(112̄0)-oriented hexagonal diamond elemental silicon surface, 5.7 Å film, hydrogen-capped
functional: LDA
VBM depth below vacuum: 5.34 eV

V2WC3 (P-62c), (10-10) surface, 4.3 Å film
functional: r²SCAN
E_vac − EF: 4.27 eV

KBe₂BO₃F₂ (R32, rhombohedral), V_F× center, 36-atom cell
functional: B3LYP
calculated widest gap in the density of states around EF: 5.601 eV
calculated E_gap (HOMO-LUMO): 1.823 eV
total spin magnetic moment of the cell: 1 μ_B
largest atomic spin magnetic moment: 0.056 μ_B
observed: undoped KBe2BO3F2 (R32): optical gap 8.43 eV (UV absorption edge)

TaMoS₄ (tantalum molybdenum sulfide) (C2/m, monoclinic)
functional: PBE+D3(BJ)
volume per atom: 18.0 Å3/atom

MoNi₄ intermetallic (I4/m, tetragonal)
functional: PET-OMat-S (machine-learned potential)
volume per atom: 11.6 Å3/atom
observed: volume 11.66 Å³/atom (diffraction)

(1 0 0)-oriented Ti₂Mo₂CN surface (I4̄m2, tetragonal), 4.2 Å film
functional: r²SCAN
surface energy σ: 1.90 J m⁻²

scandium orthoaluminate (C2/m, monoclinic)
functional: r²SCAN
remark: doubtful: it includes the strain energy of another functional's geometry
formation enthalpy: -3.60 eV/atom

(1 0 0)-oriented ordered Sc₀.₆Ga₀.₄N surface (C2/m, monoclinic), 13.9 Å film
functional: LDA
mean NN distance: 2.057 angstrom
vertical distance between the film's topmost and bottommost nuclei: 13.14 angstrom
smallest interatomic separation: 1.911 angstrom